First-principles data

Compound & Space group & Case & Functional & Remark & Computed min. direct gap [eV] & experiment \\
\hline
SnGe3Se2S2 & Pm & - & GW (G₀W₀@PBE) & - & 1.334 & - \\
ZrHfGe$_2$O$_8$ & #21 & - & WC & - & 2.761 & - \\
Ga$_3$InSe$_3$S & #156 & -2.4% biaxial strain in the (0001) plane, other dimensions held & HSE06@PBE & - & 1.890 & - \\
thortveitite-type V$_2$Cd$_2$O$_7$ & - & - & DFT-HSE06 & - & 4.189 & - \\
ilmenite-type MgGeO$_3$ & #148 & - & HSEsol & - & 5.469 & MgGeO3 (Pbca): optical gap 5.68 eV (polycrystal, 295 K, diffuse reflectance) \\
Cu2AlGaO4 & P-3m1 & - & DFT-PBEsol & - & 2.115 & - \\
ordered Ge$_{1.5}$Si$_{1.5}$N$_4$ & #6 & +2.25% biaxial strain in the (001) plane, other dimensions held & HSE06@PBE & - & 4.420 & - \\
LaBa$_2$AsO$_6$ & #225 & - & DFT-HSE06 & - & 5.626 & - \\
In$_5$AlP$_6$ & #8 & on the lattice of AlGa5P6 & AM05 & - & 1.691 & - \\
PbGeO$_2$ & #8 & - & HSEsol & - & 2.391 & - \\
AlPS$_4$ & #112 & +3% biaxial strain in the (001) plane, other dimensions held & rev-vdW-DF2 & - & 2.692 & - \\
Cu2ScAlO4 & C2/m & +1% uniaxial strain along [010] & revPBE & - & 2.060 & - \\
Sr2PdO3 & Immm & -1.5% biaxial strain in the (100) plane & DFT-PBE & - & 0.644 & - \\
perovskite CaCsCl$_3$ & - & -1.5% biaxial strain in the (110) plane & GW (G₀W₀@PBE) & - & 8.122 & - \\
CdK$_4$AsP & #160 & - & DFT-r2SCAN & - & 1.151 & - \\
w-BN & #186 & +2% biaxial strain in the (11-20) plane, other dimensions held & non-SCC DFTB (tight binding) & - & 8.171 & BN (hexagonal (layered), P63/mmc): smallest direct gap 6.42 eV (film, 300 K, photocurrent excitation spectroscopy) \\
HfZr2TiO8 & P-42m & at 2.5 GPa & r2SCAN0 & - & 6.249 & - \\
Y$_2$O$_3$ & #11 & - & PBE0@PBE & - & 5.293 & Y2O3 (cubic, Ia-3): band gap 5.6 eV \\
SnLi$_3$C$_2$ & #44 & at 2 GPa & DFT-PBEsol & doubtful: the gap is so narrow that the bands may be crossed or inverted & 0.664 & - \\
HgMgSeTe & #160 & -1.5% uniaxial strain along [1-100] & HSE06@PBE & - & 0.952 & - \\
Sb$_2$STe$_2$ & #160 & - & HSE06@PBE & - & 0.645 & - \\
ZnTe & - & - & GW (G₀W₀@PBEsol) & - & 1.938 & band gap 2.26 eV \\
NaCl-type BaO & - & - & rSCAN & - & 2.347 & smallest direct gap 3.98 eV (NaCl type, single crystal, 2 K, direct gap at X point) \\
CsCuO & Cmcm & - & DFT-HSE06 & - & 2.374 & - \\